Formula, Space group, Case, Method, Remark, Result, lab value
Re2S3Se, "P3m1, #156", lattice parameters set to W2S3Se values, PBE+D3(BJ), -, calculated bandgap energy 0.00 eV, -
CsKHfF6, "P3m1, #156", "(0001) biaxial strain, ε∥ = +2.4%, ε⊥ = 0", PBE, -, calculated bandgap energy 6.88 eV, -
LiLaAg2, P4/mmm, -, PBEsol, -, atomic volume 22.3 Å^3/atom, -
cubic BaTiO3, -, -, PBE, -, calculated bandgap energy 1.74 eV, "band gap 3.41 eV (thermal gap from high-temperature equilibrium conductivity (above 600 C), conductivity minimum vs PO2)"
wurtzite InN, P63mc, -, AM05, -, atomic volume 15.5 Å^3/atom, volume 15.39 Å³/atom (diffraction)
TaSiCSn, "P3m1, #156", P = 15 GPa, PBEsol, -, average DOS within approximately ±0.4 eV of the Fermi level 0.652 states/eV per atom, -
Na2MnSnTe4, "Cm, #8", strained +3.6% in shear between [010] and [100], LDA, -, average DOS within approximately ±0.2 eV of the Fermi level 0.448 states/eV per atom; spin polarization around the Fermi energy 31.48 %; maximum local spin moment 4.133 Bohr magnetons, -
SrAg2As2, "P4/nmm, #129", -, PET-OMat-S (machine-learned potential), without LO-TO splitting, ω_max(Γ) 199 cm^-1, -
MoCo2Al, Fm-3m, -, MACE-MPA-0 (machine-learned potential), -, formation energy -0.21 eV per atom, -
BP, "P6_3/mmc, #194", -, PBEsol, -, mass density 3.430 g cm⁻³; mean nearest-neighbor separation 2.163 Å; a 3.041 Å; lattice parameter c 5.051 Å; shortest distance between boron and a neighbouring atom 2.163 Å, "BP (sphalerite, F-43m): density 2.97 g/cm³ (theoretical (X-ray) density)"
Cs2AgInF6, "Fm-3m, #225", lattice parameters set to Cs2NaInF6 values, PBEsol, -, mean nearest-neighbor separation 2.313 Å; average distance from the Ag site to its 6 nearest neighbors 2.365 Å, -
Ag4CuNiSn2, "Pm, #6", biaxially strained by -2.4% in the (010) plane, PBE, -, average DOS within approximately ±0.2 eV of the Fermi level 0.376 states/eV per atom, -